Calculated properties

YIr3B2 [P6/mmm]
functional: r²SCAN
formation energy: -0.8 eV/atom

AgGeSbTe3 [P3m1, No. 156]
functional: r²SCAN+rVV10
magnetic moment: 0.0 μB/atom

Pd3Tl2S2 [R-3m]
functional: r²SCAN with spin-orbit coupling
inversion energy by r2SCAN (negative if inverted): -0.55 eV

CdLiO [R-3m, No. 166]
functional: HSE06
theoretical band gap: 0.4 eV

As3LiSn2 [Cmc21, No. 36]
functional: r²SCAN
magnetic moment: 0.0 μB/atom

Ac2RaS3Te3 [Pmmn, No. 59], wavelength: 1064, thickness: 10
functional: r²SCAN
contrast of the reflectance between polarisations at 1064 nm: 75 points

Fe4Ru2Si3Ti3 [I4/mmm, No. 139], temperature: 300
functional: r²SCAN
lattice thermal conductivity in its best direction at 300 K by the Boltzmann equation in r2SCAN: 36.47 W/(m K)
lattice thermal conductivity in r2SCAN at 300 K in the worst direction: 22.39 W/(m K)
ratio of the lattice thermal conductivity in r2SCAN at 300 K in the best direction to that in the worst: 1.6
mean lattice thermal conductivity with one isotope of each element at 300 K by the Boltzmann equation in r2SCAN: 36.94 W/(m K)
mean width of the phonons, as a share of their frequency, at 300 K by the Boltzmann equation in r2SCAN: 0.2 %
share of the lattice thermal conductivity that is tunnelling between modes at 300 K by the Boltzmann equation in r2SCAN: 1 %

F4SrZn [Cmc21, No. 36]
functional: r²SCAN, of the electrons alone, at long wavelengths
refractive index: 1.511
birefringence: 0.027
measured: F4SrZn (I41/a): refractive index = 1.455 (at 589 nm)

S2ThY [P4/mmm, No. 123]
functional: r²SCAN
formation energy: -2.1 eV/atom

BFO2Pb [P21, No. 4]
functional: r²SCAN
volume: 15 Å³/atom

SrS2 [P4/mbm]
functional: r²SCAN, quasi-harmonic to first order
mean linear thermal expansion at 300 K by r2SCAN: 15.1 10⁻⁶/K
mean linear thermal expansion from 300 to 1000 K by r2SCAN: 15.7 10⁻⁶/K
mean Grüneisen parameter at 300 K by r2SCAN: 1.47

Br3CuI2Mg2 [P21/m, No. 11]
functional: r²SCAN+rVV10
density-of-states mass of the electrons: 0.32 mₑ
electron mass in the lightest direction: 0.30 mₑ
electron mass in the heaviest direction: 0.39 mₑ
electrons' distance to the next band at their edge: 0.90 eV
density-of-states mass of the holes: 2.27 mₑ
hole mass in the lightest direction: 0.40 mₑ

BrI3RbTl [I4mm, No. 107]
functional: HSE06
theoretical least direct gap: 2.61 eV

AlBr4Cd [P-3, No. 147]
functional: LDA
magnetic moment: 0.0 μB/atom

Ce3Te4 [I-43d, No. 220]
functional: r²SCAN
magnetic moment: 0.6 μB/atom

KLaO3Pd [C2/m, No. 12]
functional: r²SCAN+rVV10
volume: 16 Å³/atom
measured: volume = 15.97 Å³/atom (294 K, diffraction)

N2SThZr [P3m1, No. 156]
functional: r²SCAN
magnetic moment: 0.0 μB/atom

InSe2Te2Tl2 [P-4m2, No. 115]
functional: r²SCAN+rVV10
density: 7.13 g/cm³
energy above competing phases: 55 meV/atom
cohesive energy: 2.94 eV/atom
states at Fermi level: 0.13 per eV per atom

BaCd [Pm-3m, No. 221]
functional: r²SCAN
width of the hyperbolic range of photon energy: 0.00 eV
chroma C*: 8
lightness L*: 81
redness a*: -8
yellowness b*: -2
least plasma energy over polarisations: 4.60 eV

Bi2LiO5 [C2/c, No. 15]
functional: r²SCAN
density: 7.41 g/cm³
energy above competing phases: 86 meV/atom
cohesive energy: 3.71 eV/atom
states at Fermi level: 0.16 per eV per atom

LiRbSe2Zn [P3m1, No. 156]
functional: r²SCAN+rVV10
volume: 25 Å³/atom

Cr2NiS2Se2 [C2/m, No. 12]
functional: HSE06
theoretical least direct gap: 1.65 eV

2H-copper indium oxide
functional: r²SCAN
density: 6.39 g/cm³
energy above competing phases: 18 meV/atom
cohesive energy: 4.32 eV/atom

La4Si3 [C2/c]
functional: r²SCAN
density: 5.29 g/cm³
energy above competing phases: 156 meV/atom
cohesive energy: 4.86 eV/atom
states at Fermi level: 0.76 per eV per atom

OsIrP [F-43m]
functional: r²SCAN, from the optical spectrum
plasma energy of the free electrons: 8.62 eV

Cd2IP3 [C2/c, No. 15]
functional: HSE06
magnetic moment: 0.0 μB/atom

lithium tetrahydridoberyllate [Pna21, No. 33]
functional: PBEsol, for one domain at 0 K
size of the longitudinal piezoelectric coefficient d along c: 31.6 pC/N

MgPt2Si [P21]
functional: r²SCAN
volume: 15 Å³/atom

PbSn2P3 [C2/m]
functional: r²SCAN+rVV10
magnetic moment: 0.0 μB/atom

FH2LiSr [P4/mmm, No. 123]
functional: r²SCAN
theoretical band gap: 2.3 eV

CuP3Si2 [Cc, No. 9]
functional: HSE06
theoretical least direct gap: 0.97 eV

Na4UO5 [I4/m], temperature: 300
functional: Boltzmann equation in PET-OMat, on a structure that the potential relaxed and DFT didn't
share of the lattice thermal conductivity that is tunnelling between modes at 300 K by the Boltzmann equation in a learned potential: 7 %
share of the heat-carrying phonons' scattering that is by four-phonon collisions at 300 K by the Boltzmann equation in a learned potential: 12 %
free path beyond which half of the heat is carried at 300 K by the Boltzmann equation in a learned potential: 33.7 nm